First-principles data

We ran WC on Sc2TeSe (space group P-6m2) (+1.5% uniaxial strain parallel to [0001]) and found that its density of states within about 0.2 eV of the Fermi level is 0.748 states/eV per atom and its mean Fermi velocity is 2.850 10⁵ m/s.
When YZrSn (space group P4/nmm) (lattice parameters set to YZrBi values) is calculated with PBEsol, the calculated band gap is 0.00 eV.
As measured, Hf3N4 (cubic Th3P4 type, I-43d) has a band gap of 1.8 eV (nearly direct; spectroscopy combined with theory, soft X-ray spectroscopy). When Hf3N4 (space group C2/m) is calculated with HSE06, the calculated smallest direct gap is 1.965 eV.
We ran OFR2 on MgPd2Cu (space group P4/mmm) and found that its density of states within about 0.2 eV of the Fermi level is 0.216 states/eV per atom and its mean Fermi velocity is 7.814 10⁵ m/s.
When Cs2AgAs (space group Cmcm) (+3% biaxial strain in the (001) plane) is calculated with r2SCAN (remark: without LO-TO splitting), the top optical phonon is 209 cm-1.
We ran optB86b-vdW on ZrTiNbN3 (space group P312) and found that its volume is 11.1 Å³/atom.
We ran PET-OMat-S (machine-learned potential) on ErPtP (space group F-43m) and found that its lowest optical phonon at the zone centre (negative if imaginary) is 121.6 cm⁻¹.
We ran N12 on InGa5As3Sb3 (space group P3m1) (remark: without LO-TO splitting) and found that its top optical phonon is 257 cm-1.
When CaHg2ZnS4 (space group P3m1) is calculated with r2SCAN, the mean electron mass is 0.13 m_e.
As measured, unstrained WSnO4 (Pnna) has a volume of 13.65 Å³/atom (diffraction). When WSnO4 (space group Pnna) (+0.5% equibiaxial strain in (001)) is calculated with r2SCAN, the volume is 13.9 Å³/atom.
When W2Cu (space group P-3m1) is calculated with PBEsol, the elastic Debye temperature is 303.2 K.
When VCuAl2 (space group P4/mmm) is calculated with SCAN, the density of states within about 0.2 eV of the Fermi level is 0.369 states/eV per atom and the mean Fermi velocity is 4.111 10⁵ m/s.
When ZnPtAs (space group F-43m) (lattice parameters set to MgPtAs values) is calculated with PBEsol, the lowest optical phonon at the zone centre (negative if imaginary) is 113.4 cm⁻¹, the electron-phonon coupling constant λ is 0.963 and the electrons' mean free path at 300 K is 3.716 nm.
When PtRuCuAl (space group P42/mmc) is calculated with optB88-vdW, the volume is 13.6 Å³/atom.
When CoNi2Ga3 (space group P4/mmm) (at 2 GPa) is calculated with HSE06, the volume is 11.7 Å³/atom.
We ran WC on Ca2Pd2Si (space group Immm) (on the lattice of La2Pd2Si) and found that its calculated band gap is 0.00 eV.
When TiNiCuAl (space group F-43m) (at 12 GPa) is calculated with rMS-RPBEl, the volume is 12.2 Å³/atom.
We ran LDA on Rb2AsCl5 (space group I4mm) and found that its elastic constant C33 is 28.11 GPa, its elastic constant C44 is 13.27 GPa, its Poisson's ratio (Hill average) is 0.265, its longitudinal speed of sound in a polycrystal is 3.177 km/s, its transverse speed of sound in a polycrystal is 1.796 km/s and its elastic Debye temperature is 195.8 K.
We ran ωB97X on KSc2F7 (space group Cmmm) and found that its calculated band gap is 13.84 eV.
When CaZnGa2Al (space group I-4m2) (+3% biaxial strain in the (001) plane) is calculated with PET-OMAD-S (machine-learned potential), the energy relative to the unstrained cell is 11.06 meV/atom and the mean in-plane stress, positive in tension is 2.918 GPa.
When Fr3LuF6 (space group I4/m) is calculated with BEEF-vdW, the energy of formation is -3.40 eV/atom.
We ran MACE-MPA-0 (machine-learned potential) on Ni2AgSn (space group Cmcm) and found that its shear modulus (Hill average) is 36.44 GPa, its Young's modulus (Hill average) is 99.09 GPa, its Poisson's ratio (Hill average) is 0.360, its longitudinal speed of sound in a polycrystal is 4.160 km/s, its transverse speed of sound in a polycrystal is 1.947 km/s and its elastic Debye temperature is 265.4 K.
When Pd2Mg3 (space group P-3m1) is calculated with HISS (remark: without LO-TO splitting), the top optical phonon is 274 cm-1.
When BaRuP (space group P4/nmm) (lattice parameters set to SrRuP values) is calculated with PBEsol, the resistivity from phonons at 300 K (in the basal plane) is 61.16 μΩ cm, the resistivity from phonons at 300 K (along c) is 51.53 μΩ cm, the electron-phonon coupling constant λ is 0.469 and the electrons' mean free path at 300 K is 3.379 nm.
We ran PET-OMat-S (machine-learned potential) on NbPd2 (space group Immm) (at p = 4 GPa) (remark: without LO-TO splitting) and found that its top optical phonon is 194 cm-1.
When HfSn3Zr4N2 (space group Fmmm) is calculated with mBEEF, the volume is 19.1 Å³/atom.
We ran OFR2 on BaPdSnSi2 (space group I4mm) and found that its density of states within about 0.2 eV of the Fermi level is 0.360 states/eV per atom.
When Hg4S2SeTe (space group Cm) (lattice parameters set to Cd4S2SeTe values) is calculated with PBEsol, the lowest optical phonon at the zone centre (negative if imaginary) is 11.39 cm⁻¹.
When Rh2CoSb (space group I4/mmm) is calculated with r2SCAN, the energy of formation is -0.25 eV/atom.
When MgInAlO4 (space group R3m) (+2% uniaxial strain along [0001], other dimensions held) is calculated with PBEsol, the calculated smallest direct gap is 2.680 eV.
When Heusler TiCu2Al (-0.8% equibiaxial strain in (001)) is calculated with r2SCAN, the density is 6.297 g/cm³, the mean distance to the nearest neighbour is 2.586 Å, the shortest distance from Ti to its first shell of neighbours is 2.586 Å, the longest distance from Ti to its first shell of neighbours is 2.586 Å and the strain normal to the (001) plane is 1.205 %.
When Ti2Pd2Zn2InAl (space group P-4m2) is calculated with optB88-vdW (remark: doubtful: it includes the strain energy of another functional's geometry), the energy of formation is -0.42 eV/atom.